First-principles data

Crystal; Space group; Case; Method; Computed VBM–CBM gap [eV]; observed
CsI4In2Tl; P2/m, No. 10; uniaxially strained by +1% along [010], zero transverse strain; SCAN0; 3.48; -
CuGaSe4Sn; I-4, No. 82; -; DD-RSH-CAM; 1.66; CuGaSe4Sn (tetragonal): band gap = 1.42 eV
FeHfSb2; P-3m1; -; HSE06; 0.00; -
CaGe2K2S4; C2/m, No. 12; -; HSE06; 1.41; -
MgSO4; I41/amd; -; HSE06; 8.03; -
Cu4S6SiSn; Cm, No. 8; -; HSE06; 1.54; Cu2Sn0.5Si0.5S3 (alloy, Cc): band gap = 1.4 eV
CoGe2Ni; Pmc2_1, No. 26; -; HSE06; 0.00; -
Sc3SiN; P4/mbm; -; HSE06; 0.00; -
CaCuIn2; Cmcm; at 0.5 GPa; HSE06; 0.00; -
CsNa2S2SbSe2; Fmm2, No. 42; -; DD-r2SCANH; 3.93; -
N4NbTa2Zr; Pmm2, No. 25; in the HfZrTa2N4 lattice; vdW-DF3-opt2; 0.00; -
SbTe5; P2/m, No. 10; (001)-plane biaxial strain: +1%; HSE06; 0.00; -